Computed values

Formula; Symmetry; Functional; V/N [A^3/atom]; experiment
Fe2Si2O7; C2/m; r2SCAN+U; 10.7; -
NaLiBa2B12Se2; #12; r2SCAN meta-GGA; 13.8; -
CsBa2La4Al3Ti2Ta2O22; #63; r2SCAN meta-GGA; 13.2; -
Ba2Be2Al2O7; P312; r2SCAN meta-GGA; 14.5; -
Sr3As2O4F4; #14; HSE06 hybrid DFT; 17.2; -
Bi2AuTe5; #166; r2SCAN+D4; 30.8; -
TiCuAg2; #129; r2SCAN meta-GGA; 15.8; -
MoTeO6; #14; r2SCAN meta-GGA; 12.1; -
Ba23Sr6CuO30; #1; PBE0; 20.2; -
BaCo10As6; #62; r2SCAN meta-GGA; 14.7; volume 14.82 Å³/atom (diffraction)
BeCdSi2As4; #82; r2SCAN+rVV10; 21.2; -
WMoC; #157; r2SCAN meta-GGA; 12.4; -
NaDyO2; #141; r2SCAN+rVV10; 13.3; -
LiBa24Sb6I29; #8; HSEsol; 48.9; -
LiFeSnO4; Pnma; r2SCAN+U; 11.4; -
HfZr2N3; #139; DFT (PBEsol); 11.7; -
Y4Bi4AuRhSn6O28; #3; r2SCANh; 13.0; -
Ti3GeN; Cmcm; r2SCAN meta-GGA; 13.4; -
cadmium tin nitride; #33; r2SCAN meta-GGA; 15.6; -
Sn8W8O33; #1; r2SCAN+U; 13.6; -
ThNi3; #51; r2SCAN+rVV10; 15.2; -
Cs2ThRu4Si2P2; I4/mmm; r2SCAN+rVV10; 26.1; -
ZrGa; #141; revTPSS; 18.9; volume 19.20 Å³/atom (diffraction)
Th2Rh2Pt4Ga; C2/m; r2SCAN meta-GGA; 18.5; -